Computed values

- trigonal ThAgSnH (P3m1, #156): r²SCAN+rVV10 computed bandgap 0.0 eV
- trigonal Ti₂(CN₂)N₂ (P3̄m1, #164): r²SCAN+rVV10 computed bandgap 1.1 eV
- rhombohedral Na₂TlAgF₆ (R3, #146): HSE06 computed bandgap 3.5 eV
- monoclinic Sr₂SiS₄ (P2₁, #4): r²SCAN computed bandgap 3.5 eV [experiment: Sr2SiS4 (P21/m): optical gap 4.35 eV (roughly, the onset of absorption, at an unstated temperature, by diffuse reflectance, on a powder)]
- Li2PtCd2 (R-3m): r²SCAN computed bandgap 0.0 eV
- ZrGeTe3Se (C2/m): r²SCAN+rVV10 computed bandgap 0.0 eV
- hexagonal HfAl₂B₆ (P6/mmm, #191): PBEsol computed bandgap 0.0 eV
- tetragonal Sr₂SiAs₂F₂ (P4̄m2, #115): HSE06 computed bandgap 0.7 eV
- rhombohedral K₂MgSnI₆ (R3, #146): r²SCAN+rVV10 computed bandgap 3.3 eV
- rhombohedral CdNiBr₄ (R3̄m, #166): HSE06 computed bandgap 3.5 eV
- monoclinic K₂Mo₃O₁₀ (C2/c, #15): r²SCAN+rVV10 computed bandgap 3.7 eV
- trigonal Rb₂KH₂(BH₄) (P3m1, #156): evGW0 computed bandgap 6.4 eV
- tetragonal AgScS₂ (P4̄2₁m, #113): DD-r²SCANH with spin-orbit coupling computed bandgap 1.6 eV
- orthorhombic TiSnO₄ (Cmm2, #35): GW (G0W0@r²SCAN) computed bandgap 3.9 eV
- orthorhombic Sr₃SiI₂ (Immm, #71): HSE06 computed bandgap 0.5 eV
- tetragonal Ba₂ZrO₃F₂ (I4̄m2, #119): HSE06 computed bandgap 4.2 eV
- cubic K₃Bi (Fm3̄m, #225): r²SCAN computed bandgap 0.7 eV
- cubic NaLa₃SnSe₃ (Pm3̄m, #221): r²SCAN+rVV10 computed bandgap 0.0 eV
- orthorhombic Li₄GeO₄ (Cmcm, #63): r²SCAN computed bandgap 5.0 eV
- Al2Ti3S6Cl6 (P-31m): HSE06 computed bandgap 0.8 eV
- Pb2FeVO6 (Cm): r²SCAN+U computed bandgap 1.4 eV
- rhombohedral CsNa₂Ag₃P₂ (R3̄m, #166): HSE06 computed bandgap 1.2 eV
- rhombohedral ordered Na₀.₅Li₂.₅As (R3̄m, #166): HSE06 computed bandgap 1.8 eV
- monoclinic TaO₂ (P2₁/c, #14): HSE06 computed bandgap 0.9 eV [experiment: TaO2 (P42/mnm): band gap 0.3 eV (film, spectroscopic ellipsometry)]